{"compound": "hexagonal Au3Ca3PSb2", "space_group": "P-6", "system": "S atom occupying a Sb lattice site (S(Sb)) (next to 6 Au and 3 Ca), 16.7% S", "method": "r2SCAN", "density of states within about 0.4 eV of the Fermi level [states/eV per atom]": 0.139}
{"compound": "triclinic SSeSn", "space_group": "P1", "system": "sheet, 2 layers", "method": "PBE+D3(BJ)", "mean distance to the nearest neighbour [Å]": 2.627, "height between the outermost atoms [Å]": 9.205, "mean spacing of the layers [Å]": 5.957}
{"compound": "(110)-oriented B2 AlNi surface", "system": "6.1 Å film", "method": "PBEsol", "density of states within about 0.2 eV of the Fermi level [states/eV per atom]": 0.517}
{"compound": "orthorhombic B4ScY", "space_group": "Immm", "method": "MACE-MPA-0 (machine-learned potential)", "bulk modulus [GPa]": 183}
{"compound": "rutile-type ZrO2", "space_group": "P42/mnm", "system": "(001) surface, 4.9 Å film", "method": "PBEsol", "surface energy [J/m2]": 2.17, "experimental value": "ZrO2 (monoclinic, P21/c): mean surface energy 3.4 J/m² (surface enthalpy, anhydrous surface, averaged over facets, calorimetry on nanoparticles)"}
{"compound": "In2GaPAs2", "space_group": "P3m1", "system": "(11-20) surface, 6.3 Å film", "method": "PBE", "electron affinity [eV]": 4.48}
{"compound": "(11-20)-oriented layered CoLiO2 surface", "system": "8.4 Å film", "method": "LAK", "remark": "doubtful: it includes the strain energy of another functional's geometry", "surface energy [J/m2]": 2.62}
{"compound": "(100)-oriented tetragonal FeSb4Ti surface", "space_group": "I422", "system": "6.6 Å film", "method": "WC", "remark": "doubtful: it includes the strain energy of another functional's geometry", "surface energy [J/m2]": 0.83}
{"compound": "(010)-oriented orthorhombic N2TiZr3 surface", "space_group": "Amm2", "system": "7.7 Å film", "method": "r2SCAN", "remark": "doubtful: it includes the strain energy of another functional's geometry", "surface energy [J/m2]": 2.30}
{"compound": "tetragonal AgTi", "space_group": "P4/nmm", "method": "WC", "remark": "doubtful: it includes the strain energy of another functional's geometry", "formation energy [eV/atom]": -0.07, "experimental value": "formation enthalpy -3.199 kJ/mol (powder, direct synthesis calorimetry)"}
{"compound": "TiNiSi4", "space_group": "P4/mmm", "system": "(101) surface, 6.3 Å film", "method": "r2SCAN", "calculated band gap [eV]": 0.00}
{"compound": "trigonal Pt2Rh", "space_group": "P-3m1", "system": "Au atom occupying a Rh lattice site (Au(Rh)), under +1.5% of biaxial strain in the (0001) plane ({111} on the underlying cubic axes), 1 in 9", "method": "vdW-DF", "remark": "doubtful: the average over energy may be far from the value at the Fermi level itself, and can even change the other way", "density of states within about 0.4 eV of the Fermi level [states/eV per atom]": 1.660}
{"compound": "rhombohedral CaMg3O8", "space_group": "R-3", "system": "neutral Ca antisite on the Mg site (Ca(Mg)), 24-atom cell, from the pure elements", "method": "MACE-MPA-0 (machine-learned potential)", "formation energy [eV]": -0.33}
{"compound": "trigonal C5MoSi4", "space_group": "P3m1", "system": "neutral vacant Mo site (Va(Mo)), 40-atom cell", "method": "GFN1-xTB (tight binding)", "density of states within about 0.4 eV of the Fermi level [states/eV per atom]": 0.186}
{"compound": "orthorhombic Cr2Si6W", "space_group": "C222", "method": "r2SCAN", "hole mass (harmonic mean over directions) [m_e]": 0.759}
{"compound": "(010)-oriented B27 SiTi surface", "system": "5.4 Å film", "method": "PET-OMat-S (machine-learned potential)", "surface energy [J/m2]": 1.86}
{"compound": "Ga2AlP3", "space_group": "I-4m2", "system": "(100) surface, 5.8 Å film", "method": "PBE+D3", "ionization potential [eV]": 5.51}
{"compound": "monoclinic Ge2N4Si", "space_group": "Pm", "method": "HSE06@PBE", "calculated widest gap near the Fermi level [eV]": 4.391, "calculated gap between filled and empty levels [eV]": 4.391}
{"compound": "Zr4CN", "space_group": "Cmmm", "system": "neutral N-on-C antisite, 24-atom cell", "method": "PBEsol", "mean outward shift of the defect site's first shell of neighbours [Å]": -0.019, "largest shift of a host atom [Å]": 0.027}
{"compound": "MnS", "space_group": "I-4m2", "system": "Zn substituting for Mn, 1 in 16", "method": "r2SCAN", "lattice constant a [Å]": 3.939, "lattice constant c [Å]": 5.468, "mean distance from the doped site to its 4 nearest neighbours [Å]": 2.344, "change in volume per atom [%]": -0.376}
{"compound": "SrCu2Sb2", "space_group": "P4/nmm", "system": "(100) surface, 9.1 Å film", "method": "r2SCAN", "work function [eV]": 4.08}
{"compound": "SnSiS2Se2", "space_group": "Pm", "system": "sheet, 2 layers", "method": "PBE+D3(BJ)", "cleavage energy [J/m2]": 0.36}
{"compound": "Ti6Ir7Al16", "space_group": "Fm-3m", "system": "neutral Ti-on-Ir antisite (site 2 of 2), 29-atom cell, from the pure elements", "method": "r2SCAN", "formation energy [eV]": 3.89}
{"compound": "rhombohedral Al2GaInO6", "space_group": "R3", "method": "PW91", "energy of mixing from InGa3O6 and InAl3O6 in the R3 structure [meV/atom]": 0.866}